compound; space group; case; method; remark; result; observed
Cu2CdGeSe3Te; Cm; -; PBEsol; without LO-TO splitting; ω_max(Γ) 251 cm-1; -
ordered Mg0.5Zn0.5Te; I-42d; +0.5% isotropic strain within the (110) plane; PBEsol; without LO-TO splitting; ω_max(Γ) 254 cm-1; -
Nb6PtAu; Pm-3; -; HSE06; -; calculated band gap 0.00 eV; -
Ti6AgAl; P-6m2; -; PET-OMat-S (machine-learned potential); -; bulk modulus K 106 GPa; -
Hg7Se5Te2; R3m; -; r2SCAN; -; atomic volume 31.2 Å^3/atom; -
TaPd; P4/nmm; -1.5% isotropic strain within the (001) plane; HISS; doubtful; avg. Fermi velocity v_F 6.605 10⁵ m/s; -
Cu2GeS3; Imm2; -1.5% uniaxial strain along [010]; MACE-MPA-0 (machine-learned potential); without LO-TO splitting; ω_max(Γ) 360 cm-1; -
H2Pb2Se2BrCl; Cm; -; HSE06; -; calculated band gap 2.46 eV; -
MoI3 (molybdenum triiodide); C2/m; -; LC-ωPBE; -; max. atomic spin moment m_s 2.621 Bohr magnetons; -
TaTiN; P-3m1; -; PBEsol; -; "D(E) averaged from about 0.2 eV below to about 0.2 eV above E_F 0.294 states/eV per atom; arithmetic mean of the Voigt and Reuss shear moduli 134.8 GPa; VRH Young's modulus 341.0 GPa; elastic stiffness constant C11 447.7 GPa; elastic stiffness constant C12 133.5 GPa; elastic stiffness constant C13 138.8 GPa"; -
Al4P2AsSb; Pmm2; under 2 GPa; optB88-vdW; -; calculated direct band gap 0.782 eV; -
BaSrCa2Sb2O; I4mm; -1.2% biaxial strain in the (001) plane; PBEsol0; -; atomic volume 27.8 Å^3/atom; -
Pd4CuSi3; P4/mmm; -; PBEsol; -; enthalpy of formation -0.39 eV/atom; -
Ba4ZnIn; P4/mmm; -; PET-MAD-S 1.6 (machine-learned potential); -; softest optical mode frequency at q = 0 (negative if unstable) 22.18 cm-1; -
PbSn3Se4; Cmmm; -; SOGGA11; -; enthalpy of formation -0.44 eV/atom; -
SbN (antimony nitride); C2/m; -; r²SCANh; -; calculated direct band gap 2.429 eV; -
wurtzite GaAs; P63mc; -0.5% biaxial strain in the (11-20) plane; PBEsol; -; atomic volume 22.5 Å^3/atom; unstrained GaAs (F-43m): volume = 22.59 Å³/atom (diffraction)
LaCuIn3; Fmm2; -; PET-MAD-S 1.6 (machine-learned potential); -; atomic volume 23.5 Å^3/atom; -
La2O2Se (lanthanum oxyselenide); I4/mmm; +0.5% isotropic strain within the (001) plane; PBEsol; -; atomic volume 20.1 Å^3/atom; unstrained La2O2Se (P-3m1): volume = 20.44 Å³/atom (diffraction)
Mg3Ca; I4/mmm; -; r2SCAN; -; D(E) averaged from about 0.2 eV below to about 0.2 eV above E_F 0.562 states/eV per atom; -
BaSrIrNiO6; F-43m; -; TPSS; doubtful: it includes the strain energy of another functional's geometry; enthalpy of formation -1.65 eV/atom; -
Hf2Ti2P; P-3m1; -; HSEsol; -; atomic volume 18.7 Å^3/atom; -
Eu4SSe2Te; Cmmm; -; SevenNet-0 (machine-learned potential); -; enthalpy of formation -1.97 eV/atom; -
La2PdZn; Amm2; -; PBEsol; -; "Poisson's ratio (Hill) 0.407; isotropic aggregate V_P 3.028 km s⁻¹; polycrystalline shear wave velocity 1.199 km s⁻¹; Debye temperature Θ_D from the average sound velocity 137.8 K"; -
Lu7InO12; Pm; -; PBEsol; -; "softest optical mode frequency at q = 0 (negative if unstable) -39.96 cm-1; mean electronic dielectric constant ε_∞ 5.140; direction-averaged n(0) 2.267"; -
LiNi2P2; I4/mmm; +1.5% isotropic strain within the (001) plane; r²SCAN+rVV10; -; D(E) averaged from about 0.2 eV below to about 0.2 eV above E_F 0.478 states/eV per atom; -
InGaZnO4 (IGZO); R3m; +2% strain along the [0001] axis, no transverse cell relaxation; PET-OMAD-S+D3(BJ) (machine-learned potential); -; "strain-induced change in total energy 3.637 meV per atom; tension-positive uniaxial stress 4.960 GPa"; -
Hf3Pt2Au; P4/mmm; -; HSE06; -; enthalpy of formation -0.85 eV/atom; -
Mg4Cu3Ga; P4/mmm; -; HSE06; -; enthalpy of formation -0.10 eV/atom; -
C2HgN2Te2; P21/c; -; rVV10; -; CBM effective mass 1.15 m_0; -
Sc3In3AlN7; R3m; -; HSE06; doubtful: the step to a band edge, which was taken from another method's bands, may not hold here; calculated direct band gap 2.282 eV; -
AgNiIn2Bi2; F222; -; PBEsol; -; atomic volume 22.0 Å^3/atom; -